DFT results

* GaAl$_2$N$_2$As (P1, triclinic), Fe$_{\mathrm{Ga}}$ (site 1 of 2), 1 out of 8: r²SCAN lattice constant a 3.355 Å, lattice constant b 5.567 Å, lattice constant c 9.275 Å, mean distance from the doped site to its 4 nearest neighbours 2.281 Å, change in volume per atom -0.282 %
* Li4SrBi2 (R-3m), neutral Bi vacancy, 49-atom cell: HSE (remark: doubtful) net spin moment of the cell 1 μB
* ScIn3AlN5 (Imm2), (100) surface, 6.9 Å film: r²SCAN electron affinity 4.21 eV
* Ta$_2$Ru$_5$As (Pbam, orthorhombic): PET-MAD-S 1.6 (machine-learned potential) volume 14.6 Å³ per atom
* Sc$_{10}$Ga$_3$As$_3$ (P-62m, hexagonal): HISS (remark: doubtful: the average over energy may be far from the value at the Fermi level itself, and can even change the other way) density of states within about 0.4 eV of the Fermi level 0.403 states/eV per atom
* K$_3$NbO$_2$Se$_2$ (Fmm2, orthorhombic): r²SCAN hole mass (harmonic mean over directions) 1.704 m_e, shear modulus (Hill average) 8.63 GPa, Young's modulus (Hill average) 21.81 GPa, Poisson's ratio (Hill average) 0.264, longitudinal speed of sound in a polycrystal 3.099 km/s, transverse speed of sound in a polycrystal 1.756 km/s
* Y$_3$ZnAl$_2$ (P4/mmm, tetragonal), Ga$_{\mathrm{Al}}$, 1 out of 8: WC density of states within about 0.4 eV of the Fermi level 0.605 states/eV per atom
* Pt2CuIn4 (R-3m): MS0 calculated band gap 0.00 eV
* beryllia (P4$_2$/mnm, tetragonal): HSE lattice constant a 4.601 Å, lattice constant c 2.679 Å, density 2.929 g/cm³, mean distance to the nearest neighbour 1.613 Å, mean distance from O to its 4 nearest neighbours 1.640 Å [lab value: a = 4.75, c = 2.47 Å (diffraction), density 2.69 g/cm³ (β, tetragonal, theoretical density, high-temperature phase)]
* CuTiZrS4 (Imma), neutral Ti vacancy, 28-atom cell, from the pure elements: MACE-MPA-0 (machine-learned potential) formation energy 3.84 eV
* CrAsTe (P2$_1$3, cubic), (001) surface, thickness t = 6.3 Å: HISS (remark: doubtful: the k-points may have missed a band edge, or a crossing of bands) calculated band gap 0.89 eV
* ZrMoO$_4$ (Cmmm, orthorhombic), (100) surface, thickness t = 13.4 Å: LDA (remark: doubtful: it includes the strain energy of another functional's geometry) surface energy 1.51 J/m²
* indium(III) phosphate (I-4, tetragonal), (100) surface, thickness t = 7.8 Å: BEEF-vdW (remark: doubtful: it includes the strain energy of another functional's geometry) surface energy 0.50 J/m²
* Ni3Si (Pm-3m), Pd substituting for Si, 1 in 8: r²SCAN lattice constant a 3.485 Å, mean distance from the doped site to its 12 nearest neighbours 2.531 Å, change in volume per atom 1.744 %
* PdIn$_4$ (P4/nbm, tetragonal), (001) surface, thickness t = 5.8 Å: LDA density of states within about 0.2 eV of the Fermi level 0.576 states/eV per atom
* ordered SnS$_{0.5}$Te$_{0.5}$ (Pmc2$_1$, orthorhombic), (010) surface, thickness t = 9.2 Å: HSE ionization potential 5.22 eV
* PbSnPo$_2$ (R-3m, rhombohedral), (11-20) surface, thickness t = 9.2 Å: HISS (remark: doubtful: it includes the strain energy of another functional's geometry) surface energy 0.20 J/m²
* Nb4RhPt3 (P4/mmm), (110) surface, 7.9 Å film: r²SCAN mean distance to the nearest neighbour 2.746 Å, distance between the film's outermost nuclei 5.977 Å, shortest distance between two atoms 2.697 Å
* NbMn4P2 (P42/mnm), (001) surface, 9.0 Å film: HISS work function 3.84 eV
* SrRuRhSi$_2$ (I-4m2, tetragonal): PET-MAD-S 1.6 (machine-learned potential) (remark: without LO-TO splitting) highest zone-center phonon frequency 368 cm⁻¹
* La$_2$Ir$_3$PtSn$_4$ (P-4m2, tetragonal): BEEF-vdW density of states within about 0.4 eV of the Fermi level 0.678 states/eV per atom
* Y$_2$Hf$_3$Zn$_2$ (R3m, rhombohedral), In$_{\mathrm{Zn}}$ (next to 4 Hf, 4 Y and 3 Zn), 1 out of 8: r2SCAN+D3(BJ)-ATM+SOC (remark: doubtful: it includes the strain energy of another functional's geometry) substitution energy -0.09 eV
* Zr$_4$RhCo (I422, tetragonal), H$_{\mathrm{i}}^{0}$, relative to the pure elements, supercell of 24 atoms: SOGGA (remark: doubtful: it includes the strain energy of another functional's geometry) formation energy -0.92 eV
* RbAgH2Br4 (I222), (010) surface, 4.0 Å film: HSE electron affinity 2.18 eV